r²SCAN run on Mn₇Sn [No. 139] (remark: not the ground state; doubtful; without LO-TO splitting) finished: top zone-centre optical mode = 235 1/cm
PBEsol run on Cu₃NbS₃Se [No. 160] finished: reciprocal of the direction-averaged inverse hole effective mass = 0.678 mₑ
PBEsol run on NbW2Mo4 [C2/m], at 4 GPa finished: average volume per atom = 16 Å^3/atom
r2SCAN+D3(BJ) run on ε-TeI₄ finished: reciprocal of the direction-averaged inverse hole effective mass = 1.484 mₑ
HSE06 run on LaAuSe₂ [No. 58], at the lattice parameters of LaAuS₂ finished: nearest-neighbor distance averaged over all atoms = 2.565 Å, mean radius of the first coordination shell around the selenium site = 2.446 Å
WC run on TaNb₂N₃ [No. 71] finished: theoretical band-gap energy = 0.0 eV
MACE-MPA-0 (machine-learned potential) run on Hf₂Al₂C₃ [No. 12] finished: frequency of the lowest Γ-point optical mode (negative values denote imaginary frequencies) = 90.35 1/cm
PBEsol run on FePd₈ [No. 139], spin-polarized, FM finished: average volume per atom = 14 Å^3/atom
r²SCAN run on CaGeSe₂O₈ [No. 166], at the lattice parameters of CaGeS₂O₈ finished: reciprocal of the direction-averaged inverse hole effective mass = 1.705 mₑ
TM run on HfZrAsP [P-6m2] finished: E_f = -1.4 eV per atom
PBEsol run on LiYbAg₂Sb₂ [No. 164] finished: average volume per atom = 21 Å^3/atom
EAM (force field) run on Fe₃CoPdNi [No. 99] (remark: doubtful: it relaxed to a cell whose proportions differ from the given one's by over 8%) finished: bulk modulus B = 164 GPa
HSE06 run on Au₇Li [No. 139] finished: theoretical band-gap energy = 0.0 eV
r²SCAN run on Nb4Mn4Ru4Al3Ga [P-43m] finished: E_f = -0.4 eV per atom
PBEsol run on Cr₃Fe [No. 63], (001)-plane biaxial strain: -0.8% finished: spin polarization ratio near the Fermi energy = 50.68 %, maximum spin magnetic moment on a single atom = 1.038 μ_B, energy relative to the unstrained structure = 2.184 meV atom⁻¹, average in-plane stress (tensile positive) = -3.801 GPa
r²SCAN run on NbMo [No. 221] finished: average volume per atom = 17 Å^3/atom
r²SCAN run on PtCu₅ [No. 65], at a pressure of 5 GPa finished: average volume per atom = 12 Å^3/atom
PBEsol run on gupeiite (Fe₃Si), uniaxially strained by -3% along [111] finished: a-axis lattice constant = 5.497 Å, density = 7.829 g cm⁻³, nearest-neighbor distance averaged over all atoms = 2.320 Å, shortest Si nearest-neighbour distance = 2.317 Å, first-shell Si bond distance (max.) = 2.401 Å, average strain perpendicular to the loading direction = 0.622 % [expt.: unstrained Fe3Si (D0_3, Fm-3m): density 7.25 g/cm³ (from lattice parameters); unstrained Fe3Si (Fm-3m): a = 5.64 Å]
PBEsol run on NiAuSn₈ [No. 21] finished: average volume per atom = 23 Å^3/atom
HSE06+D3 run on CClF₃ [No. 36], at a pressure of 1 GPa finished: average volume per atom = 15 Å^3/atom
PET-OMat-S (machine-learned potential) run on Nb₂VSi₂ [No. 127] finished: frequency of the lowest Γ-point optical mode (negative values denote imaginary frequencies) = 107.1 1/cm
PBEsol run on Ti₂NbVSi₄ [No. 47], (010)-plane biaxial strain: -3% finished: density of states N(E) averaged over approximately EF ± 0.2 eV = 0.475 states/eV per atom, energy relative to the unstrained structure = 30.34 meV atom⁻¹, average in-plane stress (tensile positive) = -12.43 GPa
HSE06 run on Zr2Au4Mg3 [P-3m1] finished: E_f = -0.5 eV per atom
TM run on Pu2Rh2In [P4/mbm], +2.4% uniaxial strain along [100] finished: density of states N(E) averaged over approximately EF ± 0.2 eV = 2.116 states/eV per atom, spin polarization ratio near the Fermi energy = 77.07 %, maximum spin magnetic moment on a single atom = 4.927 μ_B
MACE-MPA-0 (machine-learned potential) run on ScSe₄ [No. 124] finished: E_f = -0.8 eV per atom
r2SCAN+rVV10 run on C₃H₆CrN₂O₆ [No. 11], at a pressure of 0.5 GPa finished: theoretical band-gap energy = 1.5 eV
PET-OMat-S (machine-learned potential) run on AgLuS₂ [No. 166] (remark: without LO-TO splitting) finished: top zone-centre optical mode = 272 1/cm
PBEsol run on Ti₂Ir₂Co₂MgGa [No. 115] finished: C13 = 180.2 GPa, C33 = 243.2 GPa, C44 = 110.0 GPa, maximum spin magnetic moment on a single atom = 0.596 μ_B, isotropic Poisson ratio (VRH) = 0.350, longitudinal wave velocity of the polycrystalline aggregate = 5.212 km s⁻¹
rev-vdW-DF2 run on As2SSe2 [C2/m] finished: average electron effective mass = 0.13 mₑ
BEEF-vdW run on MgNiGaO₄ [No. 74], under biaxial strain of +1% in the (100) plane, other dimensions fixed finished: net spin moment = 0.1 μB per atom
HSE06 run on USb [Pm-3m] finished: average volume per atom = 27 Å^3/atom [expt.: USb (Fm-3m): volume 29.45 Å³/atom (diffraction)]
r²SCAN run on hexagonal InGaO₃ [No. 194] finished: average volume per atom = 12 Å^3/atom [expt.: volume 11.42 Å³/atom (diffraction)]